Simulation summary

| crystal | symmetry | case | method | remark | result | experiment |
|---|---|---|---|---|---|---|
| orthorhombic NiCo2Fe3 (010) | Cmmm | 5.8 Å film | RPBE | doubtful: it includes the strain energy of another functional's geometry | surface energy γ 2.43 J m⁻² | - |
| trigonal WSSe | P3m1 | two-dimensional (2D) nanosheet, 3 layers | DFT (r2SCAN) | - | computed bandgap energy 0.51 eV | WSSe (P3m1): optical gap 1.84 eV (film, 1 layer, photoluminescence band centre) |
| L11 CuPt | R-3m | - | PW91 | - | DOS within ~0.4 eV of EF 0.493 states/eV per atom | - |
| monoclinic NiCoSi4 (001) | C2/m | 12.9 Å film | DFT-PBE | - | electron work function 4.96 eV | - |
| β-AlLi | Fd-3m | neutral Al vacancy (VAl), 32-atom cell, Al-rich | PET-OMat-S (machine-learned potential) | - | E_form 0.92 eV | - |
| tetragonal Th3Si2 (101) | P4/mbm | 3.6 Å film | DFT (r2SCAN) | - | electron work function 3.07 eV | - |
| tetragonal Ag3Pd (100) | I4/mmm | 8.2 Å film | DFT (LDA) | doubtful: it includes the strain energy of another functional's geometry | surface energy γ 1.44 J m⁻² | - |
| C15b Laves phase SnCu4Mg | - | neutral H at an interstitial site (H_i), 24-atom cell | DFT (r2SCAN) | - | maximum change in position of a host atom 0.141 angstrom | - |
| orthorhombic NiPdGe2 | Pmm2 | - | PET-OMat-S (machine-learned potential) | - | shear modulus (VRH average) 36.84 GPa; modulus of elasticity (Hill average) 100.4 GPa; C11 132.5 GPa; C12 116.0 GPa; C13 101.2 GPa; C33 210.8 GPa | - |
| CdPb3O4 | P4mm | - | PBE0@PBE | - | computed Eg^dir 3.286 eV | - |
| orthorhombic WTaSi4 (010) | Cmmm | 8.0 Å film | DFT (r2SCAN) | - | electron work function 4.32 eV | - |
| TaPO5 | - | (100)-oriented film, about 10 Å thick (on the ordered crystal's own axes), with S for the outermost O | HSE06@PBE | - | computed bandgap energy 2.82 eV | - |
| rhombohedral MgGaInO4 (11-20) | R3m | 5.0 Å film | DFT (LDA) | - | mean NN distance 1.925 angstrom; separation of the film's two opposite outermost atomic planes 3.446 angstrom; minimum atomic pair distance r_min 1.848 angstrom | - |
| trigonal SnGe2SeTe2 | P3m1 | - | DFT-PBE | without LO-TO splitting | ω_max(Γ) 172 1/cm | - |
| NiAl5 | P2/m | - | PET-OMat-S (machine-learned potential) | - | bulk elastic modulus 98 GPa | - |
| tetragonal Pd2SrAs2 (100) | P4/nmm | 6.7 Å film | DFT-PBE | - | computed bandgap energy 0.00 eV | bulk Pd2SrAs2 (I4/mmm): band gap 0 eV (a metal, no gap) |